Computed values

| Formula | Symmetry | Theory | Average volume per atom [Å^3/atom] | experiment |
|---|---|---|---|---|
| Cu8 Ga1 | I4/mmm | PBEsol | 11.6 | - |
| S1 Sb2 Te2 | P2/m | r2SCAN+D4 | 30.2 | - |
| CdHg4SeTe4 | Imm2 | PBEsol | 33.4 | - |
| VCoSi | R-3m | r2SCAN-L | 13.4 | VCoSi (Pnma): volume 12.23 Å³/atom (293 K, diffraction) |